We ran HSE06 hybrid DFT on copper(II) molybdate (Cmcm) and found that its theoretical least direct gap is 3.71 eV.
We ran HSE06 hybrid DFT on GaInN2 (C222) and found that its theoretical least direct gap is 1.15 eV and its theoretical band gap with spin-orbit coupling is 1.14 eV. In experiments on In0.5Ga0.5N (alloy, wurtzite, P63mc), the band gap is 1.75 eV (film, 295 K, optical absorption).
When Rb3VO4 (Pnma) is calculated with HSE06 hybrid DFT, the theoretical least direct gap is 5.50 eV and the theoretical band gap with spin-orbit coupling is 5.50 eV.
When Ba2ZrSe2S2 (Pnma) is calculated with HSE06 hybrid DFT, the theoretical least direct gap is 2.99 eV and the theoretical band gap with spin-orbit coupling is 2.96 eV.
We ran HSE06 hybrid DFT on palladium disulfide (Pbca) and found that its theoretical least direct gap is 1.81 eV.
When CdCuNaSe4Si (I-4) is calculated with HSE06 hybrid DFT, the theoretical least direct gap is 2.13 eV and the theoretical band gap with spin-orbit coupling is 2.09 eV.
When Ca4NO4Y (I4/m) is calculated with HSE06 hybrid DFT, the theoretical least direct gap is 2.94 eV and the theoretical band gap with spin-orbit coupling is 2.94 eV.
We ran HSE06 hybrid DFT on antifluorite dirubidium telluride and found that its theoretical least direct gap is 2.92 eV and its theoretical band gap with spin-orbit coupling is 2.50 eV. As measured, Rb2Te (phase not stated) has a band gap of 3.3 eV.
When nickel dinitrate (P-1) is calculated with r²SCAN+U+rVV10, the theoretical least direct gap is 3.09 eV.
We ran HSE06 hybrid DFT on iron diselenide (Pbca) and found that its theoretical least direct gap is 2.09 eV.
We ran HSE06 hybrid DFT on LaNdO3 (R3c) (remark: 4f levels left out) and found that its theoretical least direct gap is 5.58 eV and its theoretical band gap with spin-orbit coupling is 5.19 eV.
When Hf4La3O24RbTa2Te2 (P-3) is calculated with HSE06 hybrid DFT, the theoretical least direct gap is 5.04 eV.
We ran r²SCAN+rVV10 on HfHgIn2S6 (I41/amd) and found that its theoretical least direct gap is 1.22 eV.
We ran HSE06 hybrid DFT on Rb2KZr2I7 (C2/c) and found that its theoretical least direct gap is 1.03 eV.
We ran HSEsol on spinel ZnGa2O4 (Fd-3m) and found that its theoretical least direct gap is 4.72 eV, its theoretical band gap with spin-orbit coupling is 4.50 eV and its density is 6.33 g/cm³. When it is measured, the density is 6.1544 g/cm³.
When Ba8Bi4Rh3IrO20 (P1) is calculated with HSE06 hybrid DFT, the theoretical least direct gap is 1.24 eV and the theoretical band gap with spin-orbit coupling is 0.83 eV.